{"formula": "calcium metasilicate (CaSiO3)", "sg": "No. 63", "lab value": "CaSiO3 (P-1): volume 13.36 Å³/atom (diffraction)", "xc": "B3LYP", "volume per atom [Å^3/atom]": 9.5}
{"formula": "Te6As7P", "sg": "No. 6", "xc": "rev-vdW-DF2", "volume per atom [Å^3/atom]": 25.5}
{"formula": "BaPbRhGe2", "sg": "No. 42", "xc": "WC", "volume per atom [Å^3/atom]": 23.6}
{"formula": "Mo2W3Al", "sg": "Cm", "xc": "SevenNet-0 (machine-learned potential)", "volume per atom [Å^3/atom]": 15.9}
{"formula": "Ag3Zn3Ga2", "sg": "No. 12", "xc": "r²SCAN", "volume per atom [Å^3/atom]": 16.2}
{"formula": "WTi3O8", "sg": "No. 71", "xc": "MACE-MPA-0 (machine-learned potential)", "volume per atom [Å^3/atom]": 11.1}
{"formula": "BaIrRhGa5", "sg": "C2/m", "xc": "MACE-MPA-0 (machine-learned potential)", "volume per atom [Å^3/atom]": 20.5}
{"formula": "K3OBr", "sg": "P4/mbm", "xc": "r²SCAN", "volume per atom [Å^3/atom]": 27.9}